Crystal & Symmetry & System & Method & Remark & Result & experiment \\
\hline
TaTi2Sn2Se10 & C2/m & sheet, 2 layers & HSE06+D3(BJ) & doubtful: the cells may differ in a second way, such as a distortion that only some of them made, so their differences needn't come from the stated change & near-Fermi-level density of states (DOS, window half-width ≈ 0.2 eV) 0.238 states/eV per atom & - \\
PtNbSi & #62 & - & DFT (r2SCAN) & - & cell volume per atom 15 Å³/atom & volume 15.00 Å³/atom (diffraction) \\
AlLa$_{2}$Mg(110) & #225 & 10.8 Å thick film & HSE12s & - & theoretical VBM–CBM gap 0.0 eV & - \\
AgMg$_{5}$Ba$_{6}$(100) & #65 & 9.0 Å thick film & hybrid DFT (HSE06) & - & near-Fermi-level density of states (DOS, window half-width ≈ 0.2 eV) 0.955 states/eV per atom & - \\